Computed values

1. cubic RuSi2 (Fm-3m): RPBE electronic DOS in a window of about ±0.4 eV centered on the Fermi energy 0.658 states/eV per atom
2. antifluorite magnesium stannide(110) surface, 11.9 Å slab: WC (remark: doubtful: it includes the strain energy of another functional's geometry) γ_surf 0.69 J m-2
3. trigonal MgZn2Te3 (P3m1), V_Zn^{0} (site 4 of 4), 36-atom supercell: r²SCAN average outward displacement of the defect's nearest neighbors -0.062 Å, maximum host-atom displacement Δr_max 0.099 Å
4. 4H-silver(0001) surface (P6_3/mmc), 11.7 Å slab: GGA-PBE theoretical band gap 0.00 eV [observed: bulk Ag (Fm-3m): band gap 0 eV (a metal, no gap)]
5. rhombohedral HfZrCN(11-20) surface (R3m), 9.8 Å slab: GGA-PBE electronic DOS in a window of about ±0.2 eV centered on the Fermi energy 0.392 states/eV per atom
6. hexagonal rubidium antimonide(0001) surface (P6_3/mmc), 16.7 Å slab: PW91 conduction band minimum below the vacuum level 0.80 eV [observed: Rb3Sb (cubic): electron affinity 1.2 eV (p-type photocathode)]
7. TiV2W3N6 (Imm2): DFT-LDA electronic DOS in a window of about ±0.4 eV centered on the Fermi energy 0.368 states/eV per atom
8. chalcopyrite CdSiAs2 (I-42d): PBE+D3 volume 24.1 Å³/atom
9. trigonal PdTeSe(11-20) surface (P3m1), 5.9 Å slab: rev-vdW-DF2 electronic DOS in a window of about ±0.2 eV centered on the Fermi energy 0.335 states/eV per atom
10. orthorhombic PdNi3(110) surface (Pmmm), 8.3 Å slab: DFT-LDA theoretical band gap 0.00 eV
11. 4H-germanium, In_Ge (site 2 of 2), 12.5% In-doped: PW91 theoretical energy gap between occupied and unoccupied states 0.000 eV
12. tetragonal FeGa2Se4 (P-42m), V_Ga^{0}, 28-atom supercell: GGA-PBE electronic DOS in a window of about ±0.4 eV centered on the Fermi energy 0.406 states/eV per atom, net spin magnetisation per cell 0.000 μB, highest spin moment of any atom 3.223 μB
13. zinc-blende cadmium telluride (F-43m): PET-MAD-S 1.6+D3(BJ) (machine-learned potential) G_H 10.67 GPa, Young's modulus (Voigt–Reuss–Hill average) 29.38 GPa, second-order elastic constant C11 47.40 GPa, second-order elastic constant C12 36.00 GPa, second-order elastic constant C44 16.22 GPa, polycrystalline Poisson's ratio ν (Hill average) 0.377 [observed: shear modulus 14.2 GPa, Young's modulus 37 GPa (zincblende), C11 53 GPa (zincblende), C12 36.8 GPa (cubic, single crystal), C44 20.4 GPa (cubic), Poisson's ratio 0.41 (zincblende)]
14. orthorhombic CoNi2S4 (Fddd), Al_Co, 1 in every 4 substituted: optB88-vdW (remark: doubtful: it includes the strain energy of another functional's geometry) substitution energy E_sub -0.86 eV
15. BaHfTe3 (Pnma), (100) surface, 16.1 Å film: GGA-PBE (remark: doubtful: it includes the strain energy of another functional's geometry) γ_surf 0.31 J m-2
16. Ga3AlO6 (R3), neutral Ga vacancy (site 3 of 3), 40-atom cell: r²SCAN net spin magnetisation per cell 3 μB, highest spin moment of any atom 0.586 μB
17. beta-germanium nitride(0001) surface (P6_3/m), 4.6 Å slab: HSE06@PBE theoretical band gap 1.55 eV
18. orthorhombic InGaAl3As5 (Imm2): GGA-PBEsol electron effective mass 0.07 m_e
19. rhombohedral Al2CTe(11-20) surface (R3m), 7.3 Å slab: GGA-PBEsol (remark: doubtful: it includes the strain energy of another functional's geometry) γ_surf 0.60 J m-2
20. HfTaN2 (P-6m2): GGA-PBE electronic DOS in a window of about ±0.2 eV centered on the Fermi energy 0.332 states/eV per atom, mean magnitude of the group velocity on the Fermi surface 4.815 10⁵ m/s
21. FeB-type titanium monosilicide (Pnma), C_i^{0}, 32-atom host supercell, Ti-rich regime: LAK (remark: doubtful: it includes the strain energy of another functional's geometry) E_f 2.01 eV
22. LiCu2VS4 (P-42m): PET-OMAD-S (machine-learned potential) volume 20.7 Å³/atom
23. In2SeS (P-3m1), sheet, 3 layers: revPBE+D3(BJ) (remark: doubtful) ionization potential 5.55 eV
24. orthorhombic Si11PC4 (Imm2): revTPSS electronic DOS in a window of about ±0.4 eV centered on the Fermi energy 0.155 states/eV per atom